Calculated properties

Calculations on Ru on Ga's site in wurtzite GaN (space group P63mc) with the study of a defect in HSE06 (with r2SCAN's lattice and size correction) yield a defect's donor level by HSE06, below the conduction-band bottom of 0.72 eV and a defect's deepest level by HSE06, from the nearer band edge of 0.72 eV. Calculations on monoclinic scandium copper silicide Sc<sub>2</sub>CuSi (space group P2<sub>1</sub>/m, #11) with DFT (r2SCAN) yield a net moment of 0.00 μB/atom. Calculations on monoclinic niobium gallium antimonide Nb<sub>18</sub>Ga<sub>11</sub>Sb (space group C2, #5) with DFT (r2SCAN) yield a density of 8.34 g/cm³, an energy above competing phases of 21 meV/atom, a cohesive energy of 5.41 eV/atom and a states at Fermi level of 0.31 per eV per atom. With DFT (r2SCAN), we obtain for orthorhombic Sr<sub>2</sub>SnO<sub>4</sub> (distrontium stannate) (space group Pbam, #55) a density of 5.73 g/cm³, an energy above competing phases of 36 meV/atom and a cohesive energy of 5.21 eV/atom. With DFT (r2SCAN), we obtain for monoclinic MnPt<sub>5</sub> intermetallic (space group C2/m, #12) a density of 18.84 g/cm³, an energy above competing phases of 42 meV/atom, a cohesive energy of 5.59 eV/atom and a states at Fermi level of 1.05 per eV per atom. With DD-RSH-CAM with spin-orbit coupling, we obtain for orthorhombic ordered Mg<sub>0.5</sub>Cd<sub>0.25</sub>Zn<sub>0.25</sub>S (space group Pmn2<sub>1</sub>, #31) a calculated band gap of 4.42 eV. With DFT (r2SCAN), we obtain for orthorhombic lanthanum palladium oxide La<sub>2</sub>PdO<sub>4</sub> (space group Cmce, #64) a volume of 15.1 Å³/atom. In experiments on La2PdO4 (I4/mmm), the volume is 14.82 Å³/atom (diffraction). Calculations on Zn5SeS4 (space group I-4) with DFT (r2SCAN) yield an energy of formation of -0.95 eV/atom. With hybrid DFT (HSE06), we obtain for BaTiO3 (space group Amm2) a volume of 12.9 Å³/atom. Experiment gives it a volume of 12.85 Å³/atom (diffraction). With DFT (r2SCAN), we obtain for monoclinic Na<sub>4</sub>AlHfSi<sub>2</sub>O<sub>12</sub>P (space group Cc, #9) a volume of 12.1 Å³/atom. With DFT (r2SCAN), we obtain for h-zirconium ruthenium phosphide an energy of the cheapest swap of two unlike atoms of 3.13 eV. With DFT (r2SCAN), we obtain for the (101) surface of Hf4Se (space group I-42d) a work function of 3.73 eV.